First-principles data

At the HSE06 level, AgBi2 in No. 164 shows a theoretical band-gap energy of 0.00 eV. In experiments on AgBi2 (phase not stated), the band gap is 0 eV (a metal, no gap).
According to PBEsol, IrAlO4 in No. 109 (P = 5 GPa) has a theoretical band-gap energy of 0.00 eV.
At the r2SCAN level, Ca2H3Br in No. 164 (+1.6% strain along the [0001] axis, no transverse cell relaxation) shows a theoretical band-gap energy of 2.06 eV.
According to evGW0@PBEsol, Na2H4InO4Cl in No. 129 has a theoretical band-gap energy of 6.51 eV.
According to PBEsol, Hf3Co4Ga in No. 123 has a theoretical band-gap energy of 0.00 eV.
At the revPBE0 level, SiGeSb2Se6 in R-3 (R-3 order with 0% unlike pairs) shows a theoretical band-gap energy of 1.61 eV.
At the r2SCAN level, Cd3GeS3Te in No. 38 (-4.5% equibiaxial strain in (001)) shows a theoretical band-gap energy of 1.08 eV.
At the r2SCAN0 level, Cu2MnSiS3Se in No. 8 (P = 2.5 GPa) shows a theoretical band-gap energy of 3.46 eV.
According to HSE06, Zr4AsSe5 in No. 12 (+1.2% equibiaxial strain in (001)) has a theoretical band-gap energy of 0.00 eV.
At the HSE06 level, Ba2MnZn2As2O2 in No. 139 (in the ferromagnetic phase) shows a theoretical band-gap energy of 0.00 eV.
At the HSE06 level, RhCo2Cu2Al in No. 44 shows a theoretical band-gap energy of 0.00 eV.
According to optB88-vdW, ordered MnRu2Si0.5Ge0.5 in No. 123 (in the Mn2Co4SiGe lattice) has a theoretical band-gap energy of 0.00 eV.
According to LDA, ScBiO4 in No. 65 ((010)-plane biaxial strain: +1%, cell clamped out of plane) has a theoretical band-gap energy of 0.15 eV.
At the r2SCAN level, Ga6O in No. 166 shows a theoretical band-gap energy of 0.00 eV.
At the HSE06 level, BaAgPb6 in No. 123 (in the BaAgIn6 lattice) shows a theoretical band-gap energy of 0.00 eV.
At the DD-PBE0 level, NaAg2GaCl6 in No. 146 shows a theoretical band-gap energy of 4.19 eV.
At the HSEsol level, TeO3 in No. 114 (P = 2 GPa) shows a theoretical band-gap energy of 1.78 eV. In the lab, TeO3 (VF3-type rhombohedral (phase I, beta-TeO3), R-3c) at ambient pressure shows a band gap of 3.25 eV (powder).
At the OFR2 level, MgZn2O3 in P3m1 (+2.4% uniaxial strain along [11-20]) shows a theoretical band-gap energy of 1.15 eV. Measurements on MgZn2O3 (alloy, P63mc) find a band gap of 3.99 eV (film, optical transmission).
At the BEEF-vdW level, CuHgGe2P3As in No. 1 shows a theoretical band-gap energy of 0.00 eV.
At the PBEsol level, Ga4NP2As in P3m1 shows a theoretical band-gap energy of 0.00 eV.
According to rev-vdW-DF2, ordered Sn0.5Ge0.5S0.5Te0.5 in No. 6 (under uniaxial strain of -1.5% in the [010] direction) has a theoretical band-gap energy of 0.26 eV.
At the HISS level, V3Se in No. 121 (+4.5% strain along the [001] axis, no transverse cell relaxation) shows a theoretical band-gap energy of 0.00 eV.
According to rev-vdW-DF2, CdBi2S4 in No. 166 (under uniaxial strain of +1.5% in the [1-100] direction) has a theoretical band-gap energy of 0.71 eV.
According to PBEsol, PtAuSn6 in No. 148 has a theoretical band-gap energy of 0.00 eV.